We ran hybrid DFT (HSE06) on tetragonal Ge3Si3VW2 (I4mm) and found that its calculated band-gap energy is 0.0 eV.

We ran TASK on Mg2CdTe3 (Cc) and found that its calculated band-gap energy is 3.5 eV.

We ran GW (G0W0@PBE) on monoclinic AgCuHgS4Si (Pc) and found that its calculated band-gap energy is 1.1 eV.

When SrCa3Ge2O8 (Amm2) is calculated with hybrid DFT (HSE06), the calculated band-gap energy is 4.9 eV.

We ran hybrid DFT (HSE06) on the (010) surface of Cu2Ni3Sn2 (Cm) (9.7 Å film) and found that its calculated band-gap energy is 0.0 eV.

When the (100) facet of tetragonal Ni2P2Yb (I4/mmm) (thickness t = 11.5 Å) is calculated with hybrid DFT (HSE06), the calculated band-gap energy is 0.0 eV.

We ran hybrid DFT (HSE06) on the (001) surface of La2CrO6 (C2/c) (4.0 Å film) and found that its calculated band-gap energy is 4.0 eV. In the lab, bulk La2CrO6 (C2/c) shows a band gap of 2.39 eV (powder, diffuse reflectance absorption edge).

We ran HISS on the (11-20) facet of rhombohedral AlOZr6 (R-3) (thickness t = 12.5 Å) and found that its calculated band-gap energy is 0.0 eV.

When hexagonal O3Se (P6322) is calculated with hybrid DFT (HSE06), the calculated band-gap energy is 0.3 eV.

When Ti5Sb (Cmmm) is calculated with r²SCAN-L, the calculated band-gap energy is 0.0 eV.

When the (11-20) facet of hexagonal Hg2La (P6/mmm) (thickness t = 10.0 Å) is calculated with rev-vdW-DF2, the calculated band-gap energy is 0.0 eV.

We ran hybrid DFT (HSE06) on the (010) facet of monoclinic Co2Sn3Y3 (C2/m) (thickness t = 6.5 Å) and found that its calculated band-gap energy is 0.0 eV.

We ran DFT-LDA on the (010) facet of orthorhombic In2MgRh3 (Cmmm) (thickness t = 20.1 Å) and found that its calculated band-gap energy is 0.0 eV.

When the (110) facet of tetragonal GeS4Sc5 (I4/m) (thickness t = 11.7 Å) is calculated with r²SCAN+D3(BJ)-ATM, the calculated band-gap energy is 0.0 eV.

We ran optB88-vdW on the (110) facet of tetragonal Co3CuPt4 (P4/mmm) (thickness t = 7.6 Å) and found that its calculated band-gap energy is 0.0 eV.

We ran DFT (r2SCAN) on tetragonal Ag2Si2Yb (I4/mmm) and found that its calculated band-gap energy is 0.0 eV.